Calculated properties

Formula  Symmetry  Theory  Remark  Result  measured
Ge3Si4C3  R3m  PET-OMat-S (machine-learned potential)  -  elastic modulus C44 53.56 GPa; polycrystalline Poisson's ratio ν (Hill average) 0.266; Vickers hardness (empirical model) 8.936 GPa; longitudinal acoustic velocity (polycrystalline average) 6.806 km/s; polycrystalline transverse sound velocity 3.843 km/s; Debye temperature derived from elastic moduli 514.0 K  -
CO2  P42/mnm, no. 136  PET-MAD-S 1.6+D3(BJ) (machine-learned potential)  -  elastic modulus C44 8.14 GPa; polycrystalline Poisson's ratio ν (Hill average) 0.293  CO2 (Pa-3): Poisson's ratio = 0.26 (80 K)
Y3FeGa5  P-62m  SevenNet-l3i5 (machine-learned potential)  -  elastic modulus C44 37.72 GPa; polycrystalline Poisson's ratio ν (Hill average) 0.328; longitudinal acoustic velocity (polycrystalline average) 4.230 km/s; polycrystalline transverse sound velocity 2.139 km/s; Debye temperature derived from elastic moduli 264.7 K  -
Pb2CdSnTe4  R3m, no. 160  PET-MAD-S 1.6 (machine-learned potential)  -  elastic modulus C44 22.42 GPa; polycrystalline Poisson's ratio ν (Hill average) 0.323; longitudinal acoustic velocity (polycrystalline average) 2.909 km/s; polycrystalline transverse sound velocity 1.488 km/s; Debye temperature derived from elastic moduli 155.3 K  -
Ca2Ni4AgP3  P-4m2, no. 115  PBEsol  -  elastic modulus C44 36.09 GPa; polycrystalline Poisson's ratio ν (Hill average) 0.365; longitudinal acoustic velocity (polycrystalline average) 5.568 km/s; polycrystalline transverse sound velocity 2.566 km/s; Debye temperature derived from elastic moduli 351.2 K  -
YTlSeTe  P-6m2, no. 187  PET-OMat-S (machine-learned potential)  -  elastic modulus C44 18.31 GPa; polycrystalline Poisson's ratio ν (Hill average) 0.263; longitudinal acoustic velocity (polycrystalline average) 3.039 km/s; polycrystalline transverse sound velocity 1.723 km/s; Debye temperature derived from elastic moduli 179.1 K  -
HfCo5  F-43m, no. 216  PBEsol  -  elastic modulus C44 95.43 GPa; max. atomic spin moment ms 1.644 μB; polycrystalline Poisson's ratio ν (Hill average) 0.321; longitudinal acoustic velocity (polycrystalline average) 5.494 km/s; polycrystalline transverse sound velocity 2.822 km/s; Debye temperature derived from elastic moduli 411.1 K  -
CdHgSSe  P3m1  PBEsol  -  elastic modulus C44 12.42 GPa; polycrystalline Poisson's ratio ν (Hill average) 0.376; longitudinal acoustic velocity (polycrystalline average) 3.392 km/s; polycrystalline transverse sound velocity 1.513 km/s; Debye temperature derived from elastic moduli 169.7 K  -
MgIn2SnO6  P-6m2, no. 187  MACE-MPA-0 (machine-learned potential)  -  elastic modulus C44 54.52 GPa; polycrystalline Poisson's ratio ν (Hill average) 0.400  -
ZrRu2N  P4/nmm, no. 129  HSE06  doubtful: the cell is unstable against strain in DFT  elastic modulus C44 118.8 GPa; polycrystalline Poisson's ratio ν (Hill average) 0.286; longitudinal acoustic velocity (polycrystalline average) 6.870 km/s; polycrystalline transverse sound velocity 3.759 km/s; Debye temperature derived from elastic moduli 530.5 K  -
Mg6S5Te  R3, no. 146  PET-OMat-S (machine-learned potential)  -  elastic modulus C44 16.15 GPa; polycrystalline Poisson's ratio ν (Hill average) 0.344; longitudinal acoustic velocity (polycrystalline average) 5.441 km/s; polycrystalline transverse sound velocity 2.653 km/s; Debye temperature derived from elastic moduli 304.8 K  -
Ru3IrCo3  R3m  MACE-MPA-0 (machine-learned potential)  -  elastic modulus C44 130.3 GPa; polycrystalline Poisson's ratio ν (Hill average) 0.262; longitudinal acoustic velocity (polycrystalline average) 6.194 km/s; polycrystalline transverse sound velocity 3.520 km/s; Debye temperature derived from elastic moduli 495.8 K  -